Simulation summary

Q: What does r2SCAN give for CsCl-type ruthenium monosilicide?
A: The volume-normalized absorption cross-section of a small spherical particle in water, averaged over λ = 400–700 nm is 10.5 μm² per μm³.

Task: estimate the PBEsol result for cubic Ba2HfTiO6 (Fm-3m).
Answer: E_form -3.32 eV per atom

Q: What does a calculation of effective masses (r²SCAN on HSE06's structure, without spin-orbit coupling) give for cubic barium indium niobate (Ba2InNbO6) (Fm-3m)?
A: The ⟨m_h*⟩ is 2.13 m₀, the electron density-of-states effective mass is 6.07 m₀, the lightest principal electron mass is 2.43 m₀, the largest principal value of the conduction-band effective mass tensor is 2.43 m₀, the energy separation to the next conduction band at the CBM is 0.61 eV and the DOS effective mass m_d* for holes is 7.11 m₀.

Task: estimate the r²SCAN+D4 result for příbramite (copper antimony diselenide) (Pnma).
Answer: E_form -0.16 eV per atom
In experiments on it, the formation enthalpy is -98.4 kJ/mol, or -0.255 eV per atom (at 298 K, by electromotive force measurements).

Q: What does r²SCAN with independent particles and HSE06's gap give for rhombohedral LiZnO (R-3m)?
A: The variation of the optical absorption onset with polarisation is 0.01 eV.

Task: estimate the r2SCAN result for rhombohedral CsAgCl2 (R-3m).
Answer: low-frequency dielectric constant 8.5

Task: estimate the r²SCAN+D4 result for tetragonal Lu2C3Cl2 (I4/mmm).
Answer: average volume per atom 19.2 Å³ per atom

Q: What does r²SCAN, from the optical spectrum give for tetragonal Na6Li2Hg (P4/nmm)?
A: The conduction-electron plasma energy is 5.21 eV.

Q: What does PBEsol, at 300 K with vibrations give for monoclinic Cu2Al2Si3P7 (C2)?
A: The PBEsol volume at 300 K including vibrational effects is 18.50 Å³ per atom.

Q: What does r²SCAN+D3 give for 2H-LiNbS2 (P63/mmc)?
A: The E_form is -1.54 eV per atom.

Q: What does r²SCAN, of the electrons alone give for cubic silver antimonate (AgSbO3) (Fd-3m)?
A: The real part of the refractive index is 2.061 and the n_max − n_min is 0.000.

Task: estimate the r2SCAN result for sillenite PbBi12O20.
Answer: largest principal effective mass of holes 1.31 m₀, vertical energy spacing from the valence band edge to the next band below 0.00 eV, minimum CB to CB+1 separation ΔE_min around the CBM 0.52 eV, minimum splitting between the top two valence bands near the VBM 0.00 eV, splitting between the spin-up and spin-down conduction band minima 0.00 eV and splitting between the spin-up and spin-down valence band maxima 0.00 eV

Task: estimate the r²SCAN+rVV10 result for cubic Cs3BiF6 (Fm-3m).
Answer: E_form -2.82 eV per atom

Q: What does r²SCAN+rVV10 give for trigonal bismuth telluroiodide (BiTeI) (P3m1)?
A: The calculated min. direct gap is 1.50 eV.
Experimentally, BiTeI (P-3m1) has a band gap of 0.38 eV.

Task: estimate the derived from a calculation of effective masses (r²SCAN on HSE06's structure, without spin-orbit coupling) result for monoclinic K2LuScS4 (P2/m).
Answer: heavier-to-lighter carrier mean effective mass ratio (r2SCAN) 1.01

Q: What does r²SCAN+rVV10 give for YCBr (C2/m)?
A: The smallest principal plasma frequency ħω_p is 0.39 eV, the flat-surface solar absorptance is 54 %, the Q_LSP (−ε′/ε″) at 633 nm is 0.00, the power reflection coefficient at 633 nm is 35 %, the daylight transmittance at a film thickness of 10 nm is 93 % and the polarization-dependent reflectance difference (633 nm) is 82 points.

Task: estimate the r²SCAN+rVV10 result for orthorhombic strontium iodide (SrI2) (Pca21).
Answer: net magnetization 0.00 μB per atom

Q: What does PBEsol give for cubic LiMg3 (Fm-3m)?
A: The average volume per atom is 21.3 Å³ per atom.

Q: What does r²SCAN+rVV10 give for triclinic TlGa2AsSe6 (P1)?
A: The average volume per atom is 26.6 Å³ per atom.

Q: What does perturbation theory (r²SCAN) give for ZB indium phosphide (temperature: 300, bands: hse06, carriers: electrons, doping: 19)?
A: The ε_∞ used in AMSET is 9.7.

Q: What does r²SCAN, of the electrons alone, at long wavelengths give for CsAlO2 (Fd-3m)?
A: The real part of the refractive index is 1.753 and the n_max − n_min is 0.000.

Task: estimate the PBE result for rhombohedral boron nitride (BN) (R3m).
Answer: calculated min. direct gap 4.67 eV
When BN (hexagonal layered, P63/mmc) is measured, the smallest direct gap is 6.36 eV (film, 300 K, photocurrent excitation spectroscopy).

Q: What does a learned potential, at 300 K with vibrations, on a structure that the potential relaxed and DFT didn't give for Sr3Mg3CuCd2 (P-62m)?
A: The finite-temperature volume V at 300 K (MLIP, vibrations included) is 29.34 Å³ per atom.

Q: What does r2SCAN give for trigonal tripotassium sodium disulfate (K3Na(SO4)2) (P-3m1)?
A: The net magnetization is 0.00 μB per atom.

Q: What does r2SCAN give for hexagonal ScMoC2 (P63/mmc)?
A: The average volume per atom is 11.1 Å³ per atom.

Task: estimate the r²SCAN with independent particles and HSE06's gap result for triclinic silver tungstate (Ag2WO4) (P1) (gap: HSE06, wavelength: 589, thickness: 500).
Answer: variation of the optical absorption onset with polarisation 0.16 eV, optical absorption coefficient α at 589 nm 0.00 per μm, theoretical maximum solar cell efficiency for a film 500 nm thick 0.7 %, electronic contribution to the relative permittivity at the independent-particle level 4.68 and Abbe coefficient 18.2

Task: estimate the r²SCAN+rVV10 result for Pd5Tl3Se2 (I4/mmm).
Answer: net magnetization 0.00 μB per atom

Q: What does HSE06 give for orthorhombic stannous sulfate (SnSO4) (Pnma)?
A: The calculated energy band gap is 5.46 eV.

Task: estimate the r²SCAN+rVV10 result for monoclinic TlBa2BiS4 (P2/c).
Answer: average volume per atom 29.9 Å³ per atom

Task: estimate the r2SCAN result for SrNdInO4 (Cmc21).
Answer: average volume per atom 15.5 Å³ per atom

Task: estimate the PBEsol, harmonic result for trigonal LuAlCO (P3m1) (element: Al).
Answer: lowest non-acoustic phonon frequency at Γ using the PBEsol functional (negative values denote imaginary modes) 189 cm-1, PBEsol maximum zone-center phonon frequency without the nonanalytic term 660 cm-1, PBEsol frequency of the softest cell-doubling mode (negative values denote imaginary modes) 69 cm-1, most negative phonon frequency (PBEsol, 0 if no imaginary modes) 0 cm-1, upper edge of the PBEsol phonon spectrum 786 cm-1 and average phonon frequency (PBEsol) 371 cm-1

Q: What does PBEsol give for scheelite calcium tungstate?
A: The net magnetization is 0.00 μB per atom.